{"formula": "Cu3AlSe4", "sg": "I-42m", "xc": "DFT-r2SCAN", "remark": "without scattering by electrons; metallic, and in good metals electrons carry most of the heat; the lattice part leaves out scattering by electrons, so may be too high", "r2SCAN phonon thermal conductivity in the a direction at room temperature from Boltzmann transport theory [W/m-K]": 10.64, "b-axis κ_l at room temperature obtained by solving the BTE with the r²SCAN functional [W/m-K]": 10.64, "κ_ph ∥ c (300 K, BTE, r2SCAN) [W/m-K]": 10.76, "average lattice thermal conductivity κ_L at room temperature without isotope scattering (Boltzmann transport equation, r2SCAN) [W/m-K]": 10.88, "κ_L along the highest-κ direction at room temperature (r2SCAN, BTE) [W/m-K]": 10.76}
{"formula": "tetragonal BeSnSb2", "sg": "No. 122", "xc": "r2SCAN+rVV10", "r2SCAN phonon thermal conductivity in the a direction at room temperature from Boltzmann transport theory [W/m-K]": 20.97, "b-axis κ_l at room temperature obtained by solving the BTE with the r²SCAN functional [W/m-K]": 20.97, "κ_ph ∥ c (300 K, BTE, r2SCAN) [W/m-K]": 18.27, "r2SCAN BTE mean free path Λ_50 at 50% thermal conductivity accumulation at room temperature [nm]": 650.9, "average lattice thermal conductivity κ_L at room temperature without isotope scattering (Boltzmann transport equation, r2SCAN) [W/m-K]": 20.63, "r2SCAN BTE 4ph share of heat-carrying phonon scattering at room temperature [%]": 7.8}
{"formula": "monoclinic TlPm3Te2", "sg": "No. 15", "xc": "r2SCAN+rVV10", "remark": "without scattering by electrons; metallic, and in good metals electrons carry most of the heat; the lattice part leaves out scattering by electrons, so may be too high", "r2SCAN phonon thermal conductivity in the a direction at room temperature from Boltzmann transport theory [W/m-K]": 13.42, "b-axis κ_l at room temperature obtained by solving the BTE with the r²SCAN functional [W/m-K]": 10.57, "κ_ph ∥ c (300 K, BTE, r2SCAN) [W/m-K]": 13.41, "average lattice thermal conductivity κ_L at room temperature without isotope scattering (Boltzmann transport equation, r2SCAN) [W/m-K]": 12.35, "κ_L along the highest-κ direction at room temperature (r2SCAN, BTE) [W/m-K]": 14.18}
{"formula": "trigonal YbMg2Bi2", "sg": "No. 164", "xc": "DFT-r2SCAN", "remark": "without scattering by electrons", "r2SCAN phonon thermal conductivity in the a direction at room temperature from Boltzmann transport theory [W/m-K]": 3.41, "b-axis κ_l at room temperature obtained by solving the BTE with the r²SCAN functional [W/m-K]": 3.41, "κ_ph ∥ c (300 K, BTE, r2SCAN) [W/m-K]": 4.57, "average lattice thermal conductivity κ_L at room temperature without isotope scattering (Boltzmann transport equation, r2SCAN) [W/m-K]": 3.84, "κ_L along the highest-κ direction at room temperature (r2SCAN, BTE) [W/m-K]": 4.57, "experiment": "thermal conductivity = 2.6 W/(m K) (polycrystal, 299 K, less the electrons' part), thermal conductivity = 2.8 W/(m K) (polycrystal, 95% dense, 295 K, less the electrons' part, laser flash)"}
{"formula": "cubic ordered Mg0.75Zn0.25S", "sg": "No. 215", "xc": "DFT-r2SCAN", "r2SCAN phonon thermal conductivity in the a direction at room temperature from Boltzmann transport theory [W/m-K]": 17.73, "b-axis κ_l at room temperature obtained by solving the BTE with the r²SCAN functional [W/m-K]": 17.73, "κ_ph ∥ c (300 K, BTE, r2SCAN) [W/m-K]": 17.73, "r2SCAN BTE mean free path Λ_50 at 50% thermal conductivity accumulation at room temperature [nm]": 70.0, "average lattice thermal conductivity κ_L at room temperature without isotope scattering (Boltzmann transport equation, r2SCAN) [W/m-K]": 18.66, "r2SCAN BTE 4ph share of heat-carrying phonon scattering at room temperature [%]": 9.0}
{"formula": "tetragonal ordered Mg0.25Zn0.75Te", "sg": "No. 121", "xc": "r2SCAN+rVV10", "r2SCAN phonon thermal conductivity in the a direction at room temperature from Boltzmann transport theory [W/m-K]": 13.15, "b-axis κ_l at room temperature obtained by solving the BTE with the r²SCAN functional [W/m-K]": 13.15, "κ_ph ∥ c (300 K, BTE, r2SCAN) [W/m-K]": 12.75, "r2SCAN BTE mean free path Λ_50 at 50% thermal conductivity accumulation at room temperature [nm]": 403.4, "average lattice thermal conductivity κ_L at room temperature without isotope scattering (Boltzmann transport equation, r2SCAN) [W/m-K]": 13.41, "4-phonon to total scattering rate ratio τ_4ph⁻¹/τ_tot⁻¹ for heat-carrying modes at room temperature (r2SCAN with dispersion correction) [%]": 20.8}
{"formula": "monoclinic OsSbTe", "sg": "No. 14", "xc": "DFT-r2SCAN", "r2SCAN phonon thermal conductivity in the a direction at room temperature from Boltzmann transport theory [W/m-K]": 20.96, "b-axis κ_l at room temperature obtained by solving the BTE with the r²SCAN functional [W/m-K]": 20.40, "κ_ph ∥ c (300 K, BTE, r2SCAN) [W/m-K]": 21.05, "r2SCAN BTE mean free path Λ_50 at 50% thermal conductivity accumulation at room temperature [nm]": 84.7, "average lattice thermal conductivity κ_L at room temperature without isotope scattering (Boltzmann transport equation, r2SCAN) [W/m-K]": 21.74, "r2SCAN BTE 4ph share of heat-carrying phonon scattering at room temperature [%]": 3.5}
{"formula": "monoclinic Ga2Si2O7", "sg": "No. 14", "xc": "DFT-r2SCAN", "r2SCAN phonon thermal conductivity in the a direction at room temperature from Boltzmann transport theory [W/m-K]": 10.70, "b-axis κ_l at room temperature obtained by solving the BTE with the r²SCAN functional [W/m-K]": 10.48, "κ_ph ∥ c (300 K, BTE, r2SCAN) [W/m-K]": 9.00, "r2SCAN BTE mean free path Λ_50 at 50% thermal conductivity accumulation at room temperature [nm]": 76.8, "average lattice thermal conductivity κ_L at room temperature without isotope scattering (Boltzmann transport equation, r2SCAN) [W/m-K]": 10.27, "r2SCAN BTE 4ph share of heat-carrying phonon scattering at room temperature [%]": 6.3}
{"formula": "trigonal BaSb2O6 (barium antimonate)", "sg": "No. 162", "xc": "DFT-r2SCAN", "r2SCAN phonon thermal conductivity in the a direction at room temperature from Boltzmann transport theory [W/m-K]": 10.53, "b-axis κ_l at room temperature obtained by solving the BTE with the r²SCAN functional [W/m-K]": 10.53, "κ_ph ∥ c (300 K, BTE, r2SCAN) [W/m-K]": 4.03, "r2SCAN BTE mean free path Λ_50 at 50% thermal conductivity accumulation at room temperature [nm]": 24.7, "average lattice thermal conductivity κ_L at room temperature without isotope scattering (Boltzmann transport equation, r2SCAN) [W/m-K]": 8.43, "r2SCAN BTE 4ph share of heat-carrying phonon scattering at room temperature [%]": 6.7}
{"formula": "trigonal LuTiSbO6", "sg": "No. 149", "xc": "DFT-r2SCAN", "r2SCAN phonon thermal conductivity in the a direction at room temperature from Boltzmann transport theory [W/m-K]": 9.09, "b-axis κ_l at room temperature obtained by solving the BTE with the r²SCAN functional [W/m-K]": 9.09, "κ_ph ∥ c (300 K, BTE, r2SCAN) [W/m-K]": 8.05, "r2SCAN BTE mean free path Λ_50 at 50% thermal conductivity accumulation at room temperature [nm]": 56.0, "average lattice thermal conductivity κ_L at room temperature without isotope scattering (Boltzmann transport equation, r2SCAN) [W/m-K]": 8.77, "r2SCAN BTE 4ph share of heat-carrying phonon scattering at room temperature [%]": 4.0}
{"formula": "monoclinic Y3ONS2", "sg": "No. 12", "xc": "DFT-r2SCAN", "r2SCAN phonon thermal conductivity in the a direction at room temperature from Boltzmann transport theory [W/m-K]": 6.60, "b-axis κ_l at room temperature obtained by solving the BTE with the r²SCAN functional [W/m-K]": 11.18, "κ_ph ∥ c (300 K, BTE, r2SCAN) [W/m-K]": 5.22, "r2SCAN BTE mean free path Λ_50 at 50% thermal conductivity accumulation at room temperature [nm]": 54.5, "average lattice thermal conductivity κ_L at room temperature without isotope scattering (Boltzmann transport equation, r2SCAN) [W/m-K]": 7.69, "r2SCAN BTE 4ph share of heat-carrying phonon scattering at room temperature [%]": 6.5}
{"formula": "tetragonal ordered Cd0.5Zn0.5S", "sg": "No. 115", "xc": "DFT-r2SCAN", "r2SCAN phonon thermal conductivity in the a direction at room temperature from Boltzmann transport theory [W/m-K]": 14.33, "b-axis κ_l at room temperature obtained by solving the BTE with the r²SCAN functional [W/m-K]": 14.33, "κ_ph ∥ c (300 K, BTE, r2SCAN) [W/m-K]": 13.16, "r2SCAN BTE mean free path Λ_50 at 50% thermal conductivity accumulation at room temperature [nm]": 166.5, "average lattice thermal conductivity κ_L at room temperature without isotope scattering (Boltzmann transport equation, r2SCAN) [W/m-K]": 14.85, "r2SCAN BTE 4ph share of heat-carrying phonon scattering at room temperature [%]": 23.0}
{"formula": "tetragonal KLiTe", "sg": "No. 129", "xc": "r2SCAN+rVV10", "r2SCAN phonon thermal conductivity in the a direction at room temperature from Boltzmann transport theory [W/m-K]": 3.39, "b-axis κ_l at room temperature obtained by solving the BTE with the r²SCAN functional [W/m-K]": 3.39, "κ_ph ∥ c (300 K, BTE, r2SCAN) [W/m-K]": 1.73, "r2SCAN BTE mean free path Λ_50 at 50% thermal conductivity accumulation at room temperature [nm]": 20.0, "average lattice thermal conductivity κ_L at room temperature without isotope scattering (Boltzmann transport equation, r2SCAN) [W/m-K]": 2.96, "r2SCAN BTE 4ph share of heat-carrying phonon scattering at room temperature [%]": 17.0}
{"formula": "orthorhombic SrZrSe3 (strontium zirconium selenide)", "sg": "No. 62", "xc": "r2SCAN+rVV10", "r2SCAN phonon thermal conductivity in the a direction at room temperature from Boltzmann transport theory [W/m-K]": 1.21, "b-axis κ_l at room temperature obtained by solving the BTE with the r²SCAN functional [W/m-K]": 2.99, "κ_ph ∥ c (300 K, BTE, r2SCAN) [W/m-K]": 1.01, "r2SCAN BTE mean free path Λ_50 at 50% thermal conductivity accumulation at room temperature [nm]": 9.6, "average lattice thermal conductivity κ_L at room temperature without isotope scattering (Boltzmann transport equation, r2SCAN) [W/m-K]": 1.76, "r2SCAN BTE 4ph share of heat-carrying phonon scattering at room temperature [%]": 9.0}
{"formula": "tetragonal CuCd2AlS4", "sg": "No. 82", "xc": "DFT-r2SCAN", "r2SCAN phonon thermal conductivity in the a direction at room temperature from Boltzmann transport theory [W/m-K]": 5.64, "b-axis κ_l at room temperature obtained by solving the BTE with the r²SCAN functional [W/m-K]": 5.64, "κ_ph ∥ c (300 K, BTE, r2SCAN) [W/m-K]": 4.96, "r2SCAN BTE mean free path Λ_50 at 50% thermal conductivity accumulation at room temperature [nm]": 163.7, "average lattice thermal conductivity κ_L at room temperature without isotope scattering (Boltzmann transport equation, r2SCAN) [W/m-K]": 5.50, "r2SCAN BTE 4ph share of heat-carrying phonon scattering at room temperature [%]": 17.8}
{"formula": "hexagonal Bi2Ge3O9", "sg": "No. 176", "xc": "DFT-r2SCAN", "r2SCAN phonon thermal conductivity in the a direction at room temperature from Boltzmann transport theory [W/m-K]": 0.99, "b-axis κ_l at room temperature obtained by solving the BTE with the r²SCAN functional [W/m-K]": 0.99, "κ_ph ∥ c (300 K, BTE, r2SCAN) [W/m-K]": 0.94, "r2SCAN BTE mean free path Λ_50 at 50% thermal conductivity accumulation at room temperature [nm]": 12.6, "average lattice thermal conductivity κ_L at room temperature without isotope scattering (Boltzmann transport equation, r2SCAN) [W/m-K]": 0.97, "r2SCAN BTE 4ph share of heat-carrying phonon scattering at room temperature [%]": 23.3}
{"formula": "clinopyroxene zinc metasilicate", "xc": "DFT-r2SCAN", "r2SCAN phonon thermal conductivity in the a direction at room temperature from Boltzmann transport theory [W/m-K]": 2.27, "b-axis κ_l at room temperature obtained by solving the BTE with the r²SCAN functional [W/m-K]": 2.02, "κ_ph ∥ c (300 K, BTE, r2SCAN) [W/m-K]": 4.97, "r2SCAN BTE mean free path Λ_50 at 50% thermal conductivity accumulation at room temperature [nm]": 6.7, "average lattice thermal conductivity κ_L at room temperature without isotope scattering (Boltzmann transport equation, r2SCAN) [W/m-K]": 3.32, "r2SCAN BTE 4ph share of heat-carrying phonon scattering at room temperature [%]": 16.0}
{"formula": "monoclinic Lu2Hf2O7 (lutetium hafnate)", "sg": "No. 12", "xc": "DFT-r2SCAN", "r2SCAN phonon thermal conductivity in the a direction at room temperature from Boltzmann transport theory [W/m-K]": 4.64, "b-axis κ_l at room temperature obtained by solving the BTE with the r²SCAN functional [W/m-K]": 4.10, "κ_ph ∥ c (300 K, BTE, r2SCAN) [W/m-K]": 3.97, "r2SCAN BTE mean free path Λ_50 at 50% thermal conductivity accumulation at room temperature [nm]": 32.4, "average lattice thermal conductivity κ_L at room temperature without isotope scattering (Boltzmann transport equation, r2SCAN) [W/m-K]": 4.24, "r2SCAN BTE 4ph share of heat-carrying phonon scattering at room temperature [%]": 17.0}
{"formula": "triclinic ReTe2 (rhenium ditelluride)", "sg": "No. 2", "xc": "r2SCAN+rVV10", "r2SCAN phonon thermal conductivity in the a direction at room temperature from Boltzmann transport theory [W/m-K]": 22.65, "b-axis κ_l at room temperature obtained by solving the BTE with the r²SCAN functional [W/m-K]": 20.57, "κ_ph ∥ c (300 K, BTE, r2SCAN) [W/m-K]": 3.90, "r2SCAN BTE mean free path Λ_50 at 50% thermal conductivity accumulation at room temperature [nm]": 128.9, "average lattice thermal conductivity κ_L at room temperature without isotope scattering (Boltzmann transport equation, r2SCAN) [W/m-K]": 15.59, "r2SCAN BTE 4ph share of heat-carrying phonon scattering at room temperature [%]": 1.6}
{"formula": "In2AlN3", "sg": "Cmc21", "xc": "DFT-r2SCAN", "r2SCAN phonon thermal conductivity in the a direction at room temperature from Boltzmann transport theory [W/m-K]": 44.94, "b-axis κ_l at room temperature obtained by solving the BTE with the r²SCAN functional [W/m-K]": 50.91, "κ_ph ∥ c (300 K, BTE, r2SCAN) [W/m-K]": 52.73, "r2SCAN BTE mean free path Λ_50 at 50% thermal conductivity accumulation at room temperature [nm]": 413.4, "average lattice thermal conductivity κ_L at room temperature without isotope scattering (Boltzmann transport equation, r2SCAN) [W/m-K]": 49.80, "r2SCAN BTE 4ph share of heat-carrying phonon scattering at room temperature [%]": 4.0}
{"formula": "tetragonal AgAlGeTe4", "sg": "No. 82", "xc": "r2SCAN+rVV10", "r2SCAN phonon thermal conductivity in the a direction at room temperature from Boltzmann transport theory [W/m-K]": 2.48, "b-axis κ_l at room temperature obtained by solving the BTE with the r²SCAN functional [W/m-K]": 2.48, "κ_ph ∥ c (300 K, BTE, r2SCAN) [W/m-K]": 2.50, "r2SCAN BTE mean free path Λ_50 at 50% thermal conductivity accumulation at room temperature [nm]": 65.4, "average lattice thermal conductivity κ_L at room temperature without isotope scattering (Boltzmann transport equation, r2SCAN) [W/m-K]": 2.51, "r2SCAN BTE 4ph share of heat-carrying phonon scattering at room temperature [%]": 13.0}
{"formula": "rhombohedral AlSiSe", "sg": "No. 166", "xc": "r2SCAN+D4", "r2SCAN phonon thermal conductivity in the a direction at room temperature from Boltzmann transport theory [W/m-K]": 41.46, "b-axis κ_l at room temperature obtained by solving the BTE with the r²SCAN functional [W/m-K]": 41.46, "κ_ph ∥ c (300 K, BTE, r2SCAN) [W/m-K]": 2.26, "r2SCAN BTE 4ph share of heat-carrying phonon scattering at room temperature [%]": 6.9, "r2SCAN BTE mean free path Λ_50 at 50% thermal conductivity accumulation at room temperature [nm]": 116.2, "average lattice thermal conductivity κ_L at room temperature without isotope scattering (Boltzmann transport equation, r2SCAN) [W/m-K]": 31.24}
{"formula": "tetragonal CdZnGe2As4", "sg": "No. 82", "xc": "r2SCAN+rVV10", "r2SCAN phonon thermal conductivity in the a direction at room temperature from Boltzmann transport theory [W/m-K]": 9.93, "b-axis κ_l at room temperature obtained by solving the BTE with the r²SCAN functional [W/m-K]": 9.93, "κ_ph ∥ c (300 K, BTE, r2SCAN) [W/m-K]": 10.10, "r2SCAN BTE mean free path Λ_50 at 50% thermal conductivity accumulation at room temperature [nm]": 224.2, "average lattice thermal conductivity κ_L at room temperature without isotope scattering (Boltzmann transport equation, r2SCAN) [W/m-K]": 10.16, "r2SCAN BTE 4ph share of heat-carrying phonon scattering at room temperature [%]": 11.0}
{"formula": "triclinic Ca2V2O7 (calcium pyrovanadate)", "sg": "No. 2", "xc": "DFT-r2SCAN", "r2SCAN phonon thermal conductivity in the a direction at room temperature from Boltzmann transport theory [W/m-K]": 2.78, "b-axis κ_l at room temperature obtained by solving the BTE with the r²SCAN functional [W/m-K]": 2.29, "κ_ph ∥ c (300 K, BTE, r2SCAN) [W/m-K]": 2.13, "r2SCAN BTE mean free path Λ_50 at 50% thermal conductivity accumulation at room temperature [nm]": 8.6, "average lattice thermal conductivity κ_L at room temperature without isotope scattering (Boltzmann transport equation, r2SCAN) [W/m-K]": 2.46, "r2SCAN BTE 4ph share of heat-carrying phonon scattering at room temperature [%]": 12.0}